DFT-r2SCAN run on MnO4Pd (Cmmm, orthorhombic) finished: site magnetic moment (max.) = 2.40 μ_B, magnetization = 0.00 T, energy gain of the FM state over the most stable alternative spin configuration = -23 meV per magnetic atom
r2SCAN+U run on Na2Mn(SO4)2 (C2/c) finished: site magnetic moment (max.) = 4.28 μ_B, magnetization = 0.00 T, energy gain of the FM state over the most stable alternative spin configuration = -3 meV per magnetic atom
DFT-r2SCAN run on Sc7Cu2Te2 (Imm2) (remark: the magnetic order is undecided) finished: site magnetic moment (max.) = 0.19 μ_B, magnetization = 0.09 T, absolute spin polarisation at the Fermi level = 19 %, energy gain of the FM state over the most stable alternative spin configuration = 2 meV per magnetic atom
DFT-r2SCAN run on Fe2Pd5 (C2/c) finished: site magnetic moment (max.) = 3.48 μ_B, magnetization = 0.96 T, absolute spin polarisation at the Fermi level = 66 %, energy gain of the FM state over the most stable alternative spin configuration = 46 meV per magnetic atom
DFT-r2SCAN run on As2CrTi (P-3m1, trigonal) finished: site magnetic moment (max.) = 2.89 μ_B, magnetization = 0.00 T, absolute spin polarisation at the Fermi level = 0.00 %, energy gain of the FM state over the most stable alternative spin configuration = -35 meV per magnetic atom
DFT-r2SCAN run on Zr5CoIn3 (P63/mcm) (remark: the magnetic order is undecided) finished: site magnetic moment (max.) = 1.32 μ_B, magnetization = 0.06 T, absolute spin polarisation at the Fermi level = 17 %, energy gain of the FM state over the most stable alternative spin configuration = 7 meV per magnetic atom
r2SCAN+U run on Mn3Ni2O8 (Pmn21, orthorhombic) finished: site magnetic moment (max.) = 2.61 μ_B, magnetization = 0.45 T, energy gain of the FM state over the most stable alternative spin configuration = -45 meV per magnetic atom
DFT-r2SCAN run on Gd5O12Ru2 (C2/m, monoclinic) finished: site magnetic moment (max.) = 6.86 μ_B, magnetization = 0.00 T, energy gain of the FM state over the most stable alternative spin configuration = -11 meV per magnetic atom
r2SCAN+U run on Ba2Ni(OH)6 (P21/c) finished: site magnetic moment (max.) = 1.71 μ_B, magnetization = 0.00 T, energy gain of the FM state over the most stable alternative spin configuration = -2 meV per magnetic atom
DFT-r2SCAN run on Fe2Ir (I4/mmm, tetragonal) finished: site magnetic moment (max.) = 3.13 μ_B, magnetization = 2.08 T, absolute spin polarisation at the Fermi level = 40 %, energy gain of the FM state over the most stable alternative spin configuration = 91 meV per magnetic atom
DFT-r2SCAN run on Y4MgCu (F-43m) finished: site magnetic moment (max.) = 0.05 μ_B, magnetization = 0.03 T, absolute spin polarisation at the Fermi level = 14 %
r2SCAN+rVV10 run on K6Mn3Br14 (P3) (remark: the magnetic order is undecided) finished: site magnetic moment (max.) = 4.32 μ_B, magnetization = 0.20 T, energy gain of the FM state over the most stable alternative spin configuration = 0.0 meV per magnetic atom
r2SCAN+U run on FeNi2O24P6Ti3 (R3, rhombohedral) (remark: the magnetic order is undecided) finished: site magnetic moment (max.) = 3.47 μ_B, magnetization = 0.00 T, energy gain of the FM state over the most stable alternative spin configuration = -2 meV per magnetic atom
DFT-r2SCAN run on Hf2Cr2C3 (C2/m) finished: site magnetic moment (max.) = 1.23 μ_B, magnetization = 0.00 T, absolute spin polarisation at the Fermi level = 0.00 %, energy gain of the FM state over the most stable alternative spin configuration = -31 meV per magnetic atom
DFT-r2SCAN run on MgNi2O3(O2) (Cmcm) (remark: the magnetic order is undecided) finished: site magnetic moment (max.) = 1.16 μ_B, magnetization = 0.39 T, absolute spin polarisation at the Fermi level = 40 %, energy gain of the FM state over the most stable alternative spin configuration = -2 meV per magnetic atom
DFT-r2SCAN run on GdNi (Cmcm, orthorhombic) finished: site magnetic moment (max.) = 7.16 μ_B, magnetization = 2.13 T, absolute spin polarisation at the Fermi level = 12 %, energy gain of the FM state over the most stable alternative spin configuration = 9 meV per magnetic atom; vs measured: net moment = 3.6 μB/atom
DFT-r2SCAN run on Mg3TcN4 (Pmn21) finished: site magnetic moment (max.) = 0.47 μ_B, magnetization = 0.11 T, absolute spin polarisation at the Fermi level = 100 %, energy gain of the FM state over the most stable alternative spin configuration = 14 meV per magnetic atom
DFT-r2SCAN run on YbCuAs2 (P4/nmm) (remark: the magnetic order is undecided) finished: site magnetic moment (max.) = 0.20 μ_B, magnetization = 0.00 T, absolute spin polarisation at the Fermi level = 0.00 %, energy gain of the FM state over the most stable alternative spin configuration = 0.0 meV per magnetic atom
DFT-r2SCAN run on Os5P2Y2 (P4/mmm, tetragonal) (remark: the magnetic order is undecided) finished: site magnetic moment (max.) = 0.56 μ_B, magnetization = 0.08 T, absolute spin polarisation at the Fermi level = 11 %, energy gain of the FM state over the most stable alternative spin configuration = 1 meV per magnetic atom
r2SCAN+U run on O47W17 (P2/m, monoclinic) (remark: the magnetic order is undecided) finished: site magnetic moment (max.) = 0.62 μ_B, magnetization = 0.02 T, absolute spin polarisation at the Fermi level = 7 %, energy gain of the FM state over the most stable alternative spin configuration = -5 meV per magnetic atom
DFT-r2SCAN run on GaMn2O6Pa (R3, rhombohedral) finished: site magnetic moment (max.) = 4.20 μ_B, magnetization = 0.00 T, energy gain of the FM state over the most stable alternative spin configuration = -16 meV per magnetic atom
DFT-r2SCAN run on Fe11Si5 (Pm-3m, cubic) (remark: the magnetic order is undecided) finished: site magnetic moment (max.) = 2.81 μ_B, magnetization = 1.09 T, absolute spin polarisation at the Fermi level = 39 %, energy gain of the FM state over the most stable alternative spin configuration = 15 meV per magnetic atom
DFT-r2SCAN run on Co3Pt3Ti2 (Pmmm, orthorhombic) finished: site magnetic moment (max.) = 1.65 μ_B, magnetization = 0.29 T, absolute spin polarisation at the Fermi level = 81 %, energy gain of the FM state over the most stable alternative spin configuration = 54 meV per magnetic atom
DFT-r2SCAN run on Dy2Tl (Pmmn, orthorhombic) (remark: 4f moments left out; the magnetic order is undecided) finished: site magnetic moment (max.) = 0.31 μ_B, magnetization = 0.12 T, absolute spin polarisation at the Fermi level = 52 %, energy gain of the FM state over the most stable alternative spin configuration = 1 meV per magnetic atom